Within DD-r2SCANH with spin-orbit coupling, W4Mo3Te6S8 (P-3) is found to have a calculated bandgap energy of 0.98 eV.
intermetallic Cu13Cd2Sn3 (I-4m2) was studied in r2SCAN, where its bulk elastic modulus equals 122 GPa.
barium ruthenium oxide (Ba3Ru2O10) (P-1) was studied in HSE06, where its calculated smallest direct band-gap energy E_g,dir equals 1.70 eV.
DyTaN2S (P3m1) was studied in an independent-particle absorption spectrum (r2SCAN, shifted to G0W0's gap) (remark: 4f levels left out), where its calculated absorption onset relative to the band gap equals 0.78 eV, its double refraction for 589 nm light equals 0.037 and its 589 nm refractive index equals 3.06.
β1-NiZn (P4/mmm) (spin-orbit: if heavy) was studied in phonons alone in r2SCAN, at 300 K, where its resistivity due to phonon scattering at 300 K, calculated with the r2SCAN functional and any correction for spin-orbit interaction equals 3.73 μΩ·cm and its r2SCAN electron mean free path at 300 K, including any spin-orbit correction equals 28.6 nm.
Within PBEsol, the (010) surface of Ag3Cd3In (Ama2) is found to have an E_vac − E_F of 4.32 eV.
Within r2SCAN, the (210) surface of K2IrTaO6 (Fm-3m) is found to have an E_vac − E_F of 4.45 eV.
L12 Ni3Pd (Pm-3m) was studied in r2SCAN, where its magnetic moment equals 0.68 μB/atom. When Ni0.75Pd0.25 (alloy, Fm-3m) is measured, the saturation moment per atom is 0.59 μB.
calcium magnesium silicide (Ca3Mg6Si5) (P63/m) was studied in r2SCAN, where its shear modulus equals 43 GPa and its modulus of elasticity equals 103 GPa.
Within r2SCAN, barium rhenium oxide (Ba2Re2O9) (Pnma) is found to have a formation energy per atom of -2.37 eV atom⁻¹.
Within r2SCAN+U, sodium titanium molybdenum oxide (Na2TiMoO6) (R3) is found to have a volume per atom of 11.3 Å³/atom.
The (11-24) surface of InGaSe2 (P-6m2) was studied in r2SCAN+rVV10, where its surface energy γ equals 0.70 J m⁻².